Formula & Space group & experiment & Theory & Result \\
\hline
Ru$_5$Ti$_3$P$_4$ & Pm & - & r²SCAN & volume 13.5 Å³/atom \\
Ba2LaAl2As4 & C2/m & - & r2SCAN+rVV10 & absorption of a small sphere in water (400 to 700 nm) 7.2 μm²/μm³; absorption of a small sphere in water (700 to 1350 nm) 7.0 μm²/μm³ \\
C24H31KN4O16 & P-1 & - & r2SCAN+rVV10 & electrons per atom (filled shells, N 2p) 1.9; band centre from the valence band top (filled shells, N 2p) -7.86 eV; electrons per atom (filled shells, H 1s) 0.7; band centre from the valence band top (filled shells, H 1s) -5.16 eV \\
CrRbS$_2$ & R$\bar{3}$m & - & r²SCAN & electron mass (in the ab plane) 0.53 m_e; electron mass (along c) 1.0 m_e \\
AlAuCu$_6$ & P$\bar{6}$m2 & - & r²SCAN & interband ε2 (0.5 eV) 93; interband ε2 (0.75 eV) 41; interband ε2 (1 eV) 32; interband ε2 (1.25 eV) 28; interband ε2 (1.5 eV) 22; interband ε2 (2 eV) 9.9 \\
ordered K$_{1.5}$Na$_{0.5}$ZnGe & Pm & - & r2SCAN with spin–orbit coupling & valence spin splitting 0.00 meV; conduction spin splitting 7 meV \\
tin(IV) iodate (Sn(IO$_3$)$_4$) & P$\bar{1}$ & band gap 3.96 eV & HSE & calculated least direct gap 4.39 eV; calculated band gap with spin-orbit coupling 4.16 eV; calculated least direct gap with spin-orbit coupling 4.35 eV \\
Bi$_3$CuTi$_2$ & P$\bar{4}$m2 & - & r²SCAN & unscreened plasma energy of free electrons 3.39 eV; least unscreened plasma energy over polarisations 1.67 eV; lowest plasmon 16.22 eV; sunlight absorbed by an opaque piece 44 %; daylight through a 10 nm film 15 %; width of hyperbolic range 0.00 eV \\
scheelite lutetium niobate & - & - & r²SCAN & electrons per atom (filled shells, O 2p) 4.9; band centre from the valence band top (filled shells, O 2p) -2.26 eV \\
potassium tetracyanopalladate(II) (K$_2$Pd(CN)$_4$) & P2$_1$/c & - & HSE & calculated band gap 5.47 eV \\
Bi$_3$Mg$_3$Ca & R$\bar{3}$ & - & r2SCAN+rVV10 & electrons per atom (filled shells, Bi 6s) 1.9; band centre from the Fermi level (filled shells, Bi 6s) -10.19 eV; electrons per atom (filled shells, Bi 6p) 4.6; band centre from the Fermi level (filled shells, Bi 6p) -1.54 eV \\
YSbO$_3$ & R3m & - & r²SCAN & electron mass (in the ab plane) 0.69 m_e; electron mass (along c) 0.71 m_e \\
LaYb4O(BO3)3 & Cm & - & r²SCAN & mean Bader basin volume (La) 19.0 Å³; mean Bader basin volume (Yb) 14.8 Å³; mean Bader basin volume (B) 1.7 Å³; mean Bader basin volume (O) 15.1 Å³ \\
VAmLiF$_6$ & P$\bar{3}$1c & - & HSE & calculated band gap 0.64 eV \\
Ga$_9$Fe$_2$Y$_3$ & Immm & - & r²SCAN & largest spin moment within a sphere 2.35 μB \\
Sr2PaS4 & Pbam & - & r2SCAN+rVV10 shifted to the HSE06 gap & calculated onset above band gap 0.07 eV; onset of direct absorption at 10 per μm 4.85 eV; direct absorption at 589 nm 0.00 per μm; efficiency of an ideal solar cell 0.5 μm thick by direct absorption 14.5 % \\
SnIn$_2$MgO$_6$ & R3 & - & r²SCAN & energy above hull 19 meV/atom; cohesive energy 4.75 eV/atom; density 6.51 g/cm³; formation energy with spin-orbit coupling -2.062 eV/atom \\
Mg3FeO4 & P21/m & Mg0.75Fe0.25O (alloy, Fm-3m): bulk modulus 160 GPa (300 K, spin-crossover EOS refit) & r2SCAN+U & bulk modulus 161 GPa \\
CoPSe & P21/c & - & r²SCAN & elastic constant (C44) 102 GPa; elastic constant (C55) 83.5 GPa; elastic constant (C66) 113 GPa; elastic constant (C15) 12.5 GPa; elastic constant (C25) -5.6 GPa; elastic constant (C35) -14.8 GPa \\
In$_4$AuPtY$_2$ & Amm2 & - & r²SCAN & states at the Fermi level 0.25 per eV per atom \\
Ra$_2$PoF$_8$ & Imm2 & - & r2SCAN shifted to the HSE06 gap & refractive index at 589 nm (along a) 1.71; refractive index at 589 nm (along b) 1.73; refractive index at 589 nm (along c) 1.67 \\
MgPb$_2$O$_2$Cl$_2$ & C2/m & - & r2SCAN+rVV10 shifted to the HSE06 gap & refractive index at long wavelengths 2.08; electronic permittivity 4.31; refractive index at 589 nm 2.14; birefringence at long wavelengths 0.052; birefringence at 589 nm 0.057; Abbe number 22 \\
Ga$_3$Nb$_{12}$Ge & Pmmm & - & r²SCAN & interband ε2 (0.5 eV) 109; interband ε2 (0.75 eV) 54; interband ε2 (1 eV) 29; interband ε2 (1.25 eV) 32; interband ε2 (1.5 eV) 31; interband ε2 (2 eV) 28 \\
Hf$_{15}$SiO$_{32}$ & P1 & - & r2SCAN shifted to the HSE06 gap & refractive index at 589 nm (at 37° from b) 2.04; refractive index at 589 nm (at 5° from c) 2.09; refractive index at 589 nm (at 39° from a) 2.10 \\